DFT results

compound; space group; case; method; remark; net magnetization [μB per atom]; observed
Fe1 Ir7; Fm-3m, no. 225; at 10 GPa; LDA; not the ground state; 0.00; -
Cr1 Ge1 Te3; R-3, no. 148; -; LDA; -; 0.60; saturation moment per atom 0.6 μB (layered van der Waals honeycomb, single crystal, 2 K, isothermal magnetization)
K2CoF2Br2; C2/m; +2% biaxial strain in the (001) plane; PBEsol+SOC; -; 0.43; -
Co6ZnGaSn4; P6/mmm; on the lattice of Co6ZnGaGe4; r2SCAN; -; 0.25; -
Ba1 Mn1 O1 S1; P2₁/m, no. 11; +2% biaxial strain in the (010) plane; PBEsol+SOC; -; 0.00; -
Fe2 Mn1 Pt1; R-3m, no. 166; -; PBEsol; not the ground state; 2.16; -
L12 Ni3Co; Pm-3m; -; PBEsol; -; 0.90; Ni3Co (alloy, Fm-3m): saturation moment per atom 0.9625 μB (magnetic induction)
CrS2; Pa-3; -; WC; -; 0.69; -
As1 Mn1 Sr1; P4/nmm, no. 129; -; rVV10; not the ground state; 0.64; -
Co5 Ta1; Cmmm, no. 65; -; rVV10; -; 0.81; -
ilmenite-type MnNiO₃; -; -2% biaxial strain in the (0001) plane; PBEsol; -; 0.20; unstrained MnNiO3 (R-3): saturation moment per atom 0.088 μB (298 K, room temperature, not ground state)
Co3 Ni1 Ru4; Im-3m, no. 229; -; LDA; -; 0.48; -
TaCoIrAl; Pmmm; -; PBEsol; -; 0.14; -
F2 Fe2 O1 Pb2 S2; I4/mmm, no. 139; -3% biaxial strain in the (001) plane, other dimensions held; HSE06; -; 0.89; -
HfFe5; F-43m; -; HSE06; -; 2.05; -
Ba2 O6 Sb1 V1; Fm-3m, no. 225; -; r2SCAN+SOC; -; 0.20; -
Ga1 Gd2 Ir3; R-3m, no. 166; -; PBEsol; -; 2.34; -
Ca1 Co1 F6; R-3m, no. 166; on the lattice of BaCoF6; mBEEF; -; 0.62; -
vanadium monoselenide; P6₃/mmc, no. 194; -2.4% biaxial strain in the (0001) plane; PBEsol; not the ground state; 0.92; -
oxygen; P4₂/mnm, no. 136; at 1.5 GPa; HSE06+D3; -; 1.00; -
MnRh2; C2/m; -; WC; not the ground state; 0.96; -
Co2 Ru1 Sn1; Fm-3m, no. 225; -; r2SCAN; -; 1.27; -
Ni7 Zn1; Fm-3m, no. 225; -; SCAN; -; 0.54; -
Mo1 S3 Se1 V1; P3m1, no. 156; -; LDA; -; 0.00; -
PdNi2Al; P4/mmm; -; HSE06; -; 0.33; -
La1 O1 Ti1; P4/nmm, no. 129; -; LDA; -; 0.00; -
alpha-cobalt; P6₃/mmc, no. 194; +2% uniaxial strain along [1-100], other dimensions held; HSE06; doubtful: it relaxed to a cell whose proportions differ from the given one's by over 8%; 2.15; unstrained Co (P63/mmc): saturation moment per atom 1.7 μB (bulk)
FeNbF6; Fm-3m; +1% biaxial strain in the (001) plane; MVS; -; 0.38; -
Ir2 Ni1; P-3m1, no. 164; -1% uniaxial strain along [11-20]; r2SCAN; -; 0.20; -
Ba2 O6 Ru1 Zn1; Fm-3m, no. 225; -; optB86b-vdW; not the ground state; 0.20; -
Al2 C1 Ti6; Fm-3m, no. 225; -; r2SCAN; -; 0.26; -
Mg2MnRuAl2; Cmmm; -; optB86b-vdW; -; 0.44; -